Simulation summary

chalcopyrite copper aluminum diselenide
functional: rev-vdW-DF2
a: 5.621 Å
length of lattice vector c: 11.099 Å
measured: a = 5.617, c = 10.92 Å (chalcopyrite, 298 K)

Tl3AsSe3 [R3m]
functional: r2SCAN+D3
a: 9.927 Å
length of lattice vector c: 7.133 Å
measured: a = 9.87, c = 7.094 Å (single crystal, single-crystal X-ray diffraction)

cubic diamond (carbon)
functional: HSE06+D3
a: 3.533 Å
measured: a = 3.56 Å (diamond, 298 K)

tetragonal thallium monoselenide [I4/mcm]
functional: DFT (PBEsol)
a: 7.955 Å
measured: a = 8.04, c = 7.01 Å (TlSe type)

Cs2TlAgBr6 [Fm-3m]
functional: DFT (PBE)
a: 11.307 Å
measured: a = 11.08 Å

Bi₂Ge₃O₉ [P6₃/m]
functional: rVV10
a: 7.037 Å
length of lattice vector c: 10.073 Å
measured: a = 7.006, c = 9.786 Å (diffraction)

Heusler-type trimanganese silicide
functional: vdW-DF3-opt2
a: 5.581 Å
measured: a = 5.72 Å (cubic AlFe3-type, powder, 300 K, X-ray diffraction)

FeB-type YPt [Pnma]
functional: revPBE
a: 7.131 Å
unit cell dimension b: 4.545 Å
length of lattice vector c: 5.619 Å

CsErZnTe₃ [Cmcm]
functional: DFT (PBEsol)
a: 4.321 Å
unit cell dimension b: 16.784 Å
length of lattice vector c: 11.424 Å
measured: a = 4.36, b = 16.706, c = 11.534 Å (153 K, diffraction, on the paper's own axes)

CoB [Pnma]
functional: revTPSS
a: 5.083 Å
unit cell dimension b: 3.042 Å
length of lattice vector c: 3.885 Å
measured: a = 5.247, b = 3.045, c = 3.954 Å (Guinier powder XRD, on the paper's own axes)

BSb [F-43m]
functional: PBE+D3
a: 5.221 Å

rutile cobalt(II) fluoride
functional: BLYP
a: 4.782 Å
length of lattice vector c: 3.242 Å
measured: a = 4.7, c = 3.19 Å (rutile)

MAX-phase V₂GeC
functional: RPBE
a: 3.023 Å
length of lattice vector c: 12.306 Å
measured: a = 3, c = 12.25 Å (MAX phase)

β-FeSe [P4/nmm]
functional: OFR2
a: 3.783 Å
length of lattice vector c: 5.857 Å
measured: a = 3.773, c = 5.529 Å (PbO type (B10), low-temperature form)

A15 Mo₃Al
functional: r2SCAN0
a: 4.911 Å
measured: a = 4.95 Å (A15)

LaAu [Pnma]
functional: rev-vdW-DF2
a: 7.543 Å
unit cell dimension b: 4.859 Å
length of lattice vector c: 5.928 Å
measured: a = 7.605 Å (single crystal, 295 K, single-crystal X-ray diffraction, on the paper's own axes)

Zn₂In₂S₅ [R3m]
functional: vdW-DF-cx
a: 3.862 Å
length of lattice vector c: 45.523 Å
measured: a = 3.85, c = 46.27 Å (IIIa, 300 K)

HgCdSBr [Cmmm]
functional: vdW-DF-cx
a: 9.428 Å
unit cell dimension b: 16.452 Å
length of lattice vector c: 5.470 Å

BaGd2ZnO5 [Pnma]
functional: HSE06+D3
a: 12.339 Å
unit cell dimension b: 5.707 Å
length of lattice vector c: 7.074 Å
measured: a = 7.157, b = 12.494, c = 5.774 Å (orthorhombic green phase (BaY2CuO5 type), (Pbnm setting, x-ray powder Rietveld refinement, on the paper's own axes)

spinel LiTi₂O₄
functional: DFT (r2SCAN)
a: 8.388 Å
measured: a = 8.403 Å (normal spinel, powder x-ray diffraction)

K₂ZnSn₂Se₆ [P4/ncc]
functional: DFT (PBEsol)
a: 8.158 Å
length of lattice vector c: 19.465 Å
measured: a = 8.151, c = 19.57 Å (293 K, diffraction)

1T-palladium ditelluride
functional: r2SCAN-L
a: 4.081 Å
length of lattice vector c: 5.321 Å
measured: a = 4.037, c = 5.132 Å (merenskyite)

RhPb [P6/mmm]
functional: BEEF-vdW
a: 5.805 Å
length of lattice vector c: 4.557 Å
measured: a = 5.678, c = 4.428 Å (CoSn type, X-ray diffraction)

orthorhombic BaZn₂As₂
functional: r2SCANh
a: 10.029 Å
unit cell dimension b: 4.248 Å
length of lattice vector c: 10.862 Å
measured: a = 10.01, b = 4.246, c = 10.91 Å (diffraction, on the paper's own axes)

UB₄ (uranium tetraboride) [P4/mbm]
functional: r2SCAN0
a: 7.142 Å
length of lattice vector c: 4.030 Å
measured: a = 7.08, c = 3.98 Å (D1e)

TiCoSn [F-43m]
functional: LAK
a: 6.079 Å
measured: a = 5.997 Å (C1_b half-Heusler, 298 K)

Tl2Hg3S4 [C2/c]
functional: DFT (r2SCAN)
a: 11.793 Å
unit cell dimension b: 6.730 Å
length of lattice vector c: 13.347 Å
lattice parameter β: 114.11 deg

K₃Ta₂AsSe₁₁ [Cc]
functional: revTPSS
a: 14.988 Å
unit cell dimension b: 13.230 Å
length of lattice vector c: 9.966 Å
lattice parameter β: 99.11 deg

YAB (YAB)
functional: hybrid DFT (HSE06)
a: 9.270 Å
length of lattice vector c: 7.234 Å
measured: a = 9.287, c = 7.243 Å (X-ray powder diffraction)

low-temperature germanium disulfide [Fdd2]
functional: vdW-DF2
a: 12.252 Å
unit cell dimension b: 23.435 Å
length of lattice vector c: 7.069 Å
measured: a = 11.66, b = 22.34, c = 6.86 Å (diffraction, on the paper's own axes)

hexagonal YAlO3 [P63/mmc]
functional: rVV10
a: 3.489 Å
length of lattice vector c: 11.507 Å
measured: a = 3.678, c = 10.52 Å (hexagonal)

FeSiO3 [Pbca]
functional: PBE+D3
remark: D3 may have made this false; it relaxed far from the starting structure
a: 5.347 Å
unit cell dimension b: 19.136 Å
length of lattice vector c: 8.939 Å
measured: a = 5.237, b = 18.418, c = 9.078 Å (297 K, diffraction, on the paper's own axes)